Calculated properties

| crystal | space group | system | measured | method | remark | result |
|---|---|---|---|---|---|---|
| O1-NiO2 | P-3m1 | +2.25% shear strain between [11-20] and [1-100] | - | TM | doubtful | harmonic mean of the directional hole effective masses 3.336 m_e |
| Cu8Ge | I4/mmm | - | - | PET-OMat-S (machine-learned potential) | without LO-TO splitting | highest-frequency Γ mode without LO–TO splitting 206 cm⁻¹ |
| Sr2TeSeS2 | Pm | - | - | HSE06+D3(BJ) | - | calculated bandgap 0.00 eV |
| Sc2FeCo | P4/mmm | - | - | MACE-MPA-0 (machine-learned potential) | - | cell volume per atom 15.4 Å3/atom |
| Co5Cu7 | Cmmm | - | - | DFT (PBEsol) | - | E_f 0.13 eV atom⁻¹ |
| orthorhombic BaSi2 | Pnma | -0.75% biaxial strain in the (010) plane | - | DFT (r2SCAN) | - | average electron effective mass 0.39 m_e |
| MnPd2Al4 | R-3m | spins alternating (10-10) planes | - | DFT (PBEsol) | - | density of states N(E) averaged over approximately EF ± 0.4 eV 0.558 states/eV per atom; largest atomic spin magnetic moment 2.000 μ_B; energy relative to the FM-initialized state 37.72 meV per Mn atom |
| Sc3In2N5 | Immm | - | - | PET-MAD-S 1.6 (machine-learned potential) | - | cell volume per atom 11.8 Å3/atom |
| ScGaO3 | Pmn21 | - | - | evGW@r2SCAN | - | calculated bandgap 5.95 eV |
| MnO4 | P2/m | spins alternating (100) planes | - | HSE06+D3(BJ) | - | largest atomic spin magnetic moment 2.727 μ_B |
| C4H10N2O4 | P212121 | -0.5% biaxial strain in the (001) plane | unstrained C4H10N2O4 (P212121): optical gap = 5.1 eV (single crystal, UV-vis absorbance and diffuse reflectance edge) | DFT (LDA) | - | calculated lowest direct bandgap 4.847 eV |
| HfAl2F8 | C2/m | - | - | DFT (PBEsol) | - | calculated lowest direct bandgap 2.611 eV |
| Ba4Mg3Zn | P4/mmm | - | - | hybrid DFT (HSE06) | - | elastic modulus C33 27.99 GPa; elastic modulus C44 17.22 GPa; polycrystalline Poisson's ratio ν (Hill average) 0.198; polycrystalline P-wave velocity 3.097 km/s; isotropic aggregate VS 1.900 km/s; elastic-constant Debye temperature TD 182.2 K |
| Mg2Zn2Se3Te | P3m1 | - | - | PBEsol0 | - | calculated bandgap 2.23 eV |
| Tl2CaPbBr6 | Fm-3m | - | - | DFT (r2SCAN) | - | average electron effective mass 0.55 m_e |
| BaAlGeH | P3m1 | - | - | GW (G₀W₀@PBE) | doubtful: the step to a band edge, which was taken from another method's bands, may not hold here | calculated bandgap 1.13 eV |
| CoPSe | P213 | on the lattice of CoPS | - | CAM-B3LYP | - | calculated bandgap 4.43 eV |
| Ag5PdAl9 | R3 | +3.6% biaxial strain in the (10-10) plane, other dimensions held | - | DFT (r2SCAN) | - | density of states N(E) averaged over approximately EF ± 0.4 eV 0.293 states/eV per atom; strain energy Es 30.01 meV atom⁻¹; average in-plane stress (tensile positive) 6.890 GPa |
| PdPt3In4 | Im-3m | - | - | DFT (r2SCAN) | - | cell volume per atom 17.6 Å3/atom |
| GaAlSe2 | I4/mcm | - | - | SCAN+rVV10 | doubtful: the gap is so narrow that the bands may be inverted | harmonic mean of the directional hole effective masses 0.389 m_e |
| Ga4B3As7 | R3 | - | - | DFT (r2SCAN) | - | E_f -0.19 eV atom⁻¹ |
| C8H6Cl4 | P-1 | on the lattice of C8H6Br4 | - | EV93 | - | calculated bandgap 3.51 eV |
| Ti3Al | P63/mmc | +1% biaxial strain in the (11-20) plane, other dimensions held | - | N12 | - | strain energy Es 2.119 meV atom⁻¹; average in-plane stress (tensile positive) 2.550 GPa |
| Ag3TlGa2Se6 | I-4 | - | - | PET-MAD-S 1.6 (machine-learned potential) | - | cell volume per atom 26.2 Å3/atom |